Measurements on Mg2GeO4 (olivine, Pnma) find a density of 4.04 g/cm³. Measurements on Mg2GeO4 (spinel, Fd-3m) find an optical gap of 5.1 eV (film, spectroscopic ellipsometry). Calculations on Mg2GeO4 (P4122) with HSE06 yield a calculated minimum direct band gap of 5.72 eV, a calculated band gap with SOC of 5.70 eV, a crystal density of 4.28 g/cm³ and an E_hull (compound itself excluded from the hull) of 19 meV/atom.
Calculations on Zr3O4 (I-4m2) with r2SCAN yield a crystal density of 6.54 g/cm³, an E_coh of 7.04 eV atom⁻¹ and a N(E_F) of 0.482 per eV per atom.
Calculations on the (101) surface plane of tetragonal Nb2N3 (P-4m2) with PBEsol yield a surface energy σ of 1.88 J/m².
With HSE06, we obtain for delafossite-type copper tantalum nitride a calculated minimum direct band gap of 1.75 eV.
With r2SCAN, we obtain for the (11-23) surface plane of rhombohedral K3Cu3As2S6 (R32) (remark: perhaps lowered by a distortion) a surface energy σ of 0.08 J/m².
With r2SCAN, we obtain for Ta7Fe6 (R-3m) an incompressibility of 202 GPa.
When AgRhO2 (R-3m) is measured, the optical gap is 1.7 eV (the onset of absorption, at an unstated temperature, by diffuse reflectance, on a powder in KBr). With an optimally tuned hybrid with spin-orbit coupling, we obtain for delafossite AgRhO2 a calculated E_g of 1.60 eV.
With r2SCAN, we obtain for monoclinic InGa5S6 (Cm) a formation enthalpy of -0.75 eV atom⁻¹.
With PBEsol, we obtain for tetragonal Ba2Nb4O7 (I4/mmm) a shear modulus G of 86 GPa and a Young's modulus (Y) of 220 GPa.
With r²SCAN+U, we obtain for cubic Mg7Co2O9 (Fm-3m) (species: O2) an energy required to liberate one O2 molecule of 5.00 eV per molecule and a first-stage gravimetric O2 release capacity of 7.4 %.
Calculations on orthorhombic GaTi3O8 (Immm) with r2SCAN yield a crystal density of 4.54 g/cm³, an E_hull (compound itself excluded from the hull) of 120 meV/atom, an E_coh of 6.11 eV atom⁻¹ and a N(E_F) of 0.19 per eV per atom.
With r2SCAN, we obtain for rhombohedral Ta6Au5C4 (R-3m) a crystal density of 16.31 g/cm³, an E_hull (compound itself excluded from the hull) of 21 meV/atom, an E_coh of 6.81 eV atom⁻¹ and a N(E_F) of 0.43 per eV per atom.
With r2SCAN, we obtain for orthorhombic Ta3Nb4B4C4 (Immm) a shear modulus G of 207 GPa and a Young's modulus (Y) of 507 GPa.
Calculations on monoclinic Cs3Rb3Sr4Nb2O12 (C2/m) with an estimate of Ce³⁺'s light (r²SCAN+U ΔSCF and a learned potential's force constants, scaled to measurement) yield a predicted energy of the 5d–4f luminescence of Ce³⁺ of 1.66 eV.
Calculations on Li4Mg2SiTe2 (P-3m1) with DD-r²SCANH with spin-orbit coupling yield a calculated E_g of 1.66 eV.
With r2SCAN, we obtain for interstitial N in monoclinic Er4Mg3Si2 (P2/m) (remark: 4f moments left out) a binding energy of an extra nitrogen atom to the host lattice of 3.16 eV, a partial atomic volume of a single added N atom of -0.7 Å3 and a change in total magnetization of the cell upon insertion of one N atom of 0.00 μB.
With r2SCAN, we obtain for Ni15Ir8B6 (Fm-3m) a total magnetic moment per atom of 0.35 μ_B/atom.
With r²SCAN+rVV10, we obtain for triclinic Li3MgBeAl7Sb4Te8 (P1) a formation enthalpy of -0.59 eV atom⁻¹.
With r2SCAN, we obtain for the (100) surface plane of orthorhombic La6Rh5 (Amm2) a surface energy σ of 0.82 J/m².
With PBEsol, we obtain for tetragonal Zr4Nb4Si8Sb4Se3S (P4mm) an incompressibility of 135 GPa.
Calculations on Nb2Ag2Hg7Pb5S4 (P-3m1) with r2SCAN yield a formation enthalpy of -0.39 eV atom⁻¹.
With PBEsol, we obtain for trigonal Rb4InHf3SbO12 (P3m1) a shear modulus G of 64 GPa and a Young's modulus (Y) of 168 GPa.
Calculations on tetragonal PdCu2Be6 (I4/mmm) with r²SCAN+rVV10 yield a crystal density of 5.64 g/cm³, an E_hull (compound itself excluded from the hull) of 88 meV/atom, an E_coh of 4.16 eV atom⁻¹ and a N(E_F) of 0.23 per eV per atom.
With r2SCAN, we obtain for MnNb17O18 (Pmmm) a crystal density of 7.12 g/cm³, an E_hull (compound itself excluded from the hull) of 20 meV/atom, an E_coh of 6.74 eV atom⁻¹ and a N(E_F) of 0.33 per eV per atom.